First-principles data

monoclinic sodium triborate (P2₁, monoclinic)
functional: a learned potential, at 300 K with vibrations, on a structure that the potential relaxed and DFT didn't
MLIP atomic volume at room temperature with phonon contributions: 9.65 A^3/atom
measured: NaB3O5 (P21/c): volume = 11.12 Å³/atom (diffraction)

hexagonal Pd₆Si₂B (P-62m, hexagonal)
functional: the RPA on formation and cohesion (on PBEsol's orbitals)
RPA formation energy: -0.51 eV atom⁻¹
atomisation energy per atom within the random phase approximation (RPA): 4.44 eV atom⁻¹